Q: What does PBEsol give for LiGaS2 (I-42d) (remark: doubtful)?
A: The average volume per atom is 20 Å^3/atom.
Experimentally, LiGaS2 (Pna21) has a volume of 20.01 Å³/atom (diffraction).

Task: estimate the r2SCAN+SOC result for La5ZnPb3 (P63/mcm).
Answer: average volume per atom 32 Å^3/atom

Q: What does MACE-MPA-0 (machine-learned potential) give for Ba2CaBiO6 (R-3)?
A: The average volume per atom is 17 Å^3/atom.

Q: What does r2SCAN+D3(BJ) give for NbMoWSe6 (Cm)?
A: The average volume per atom is 21 Å^3/atom.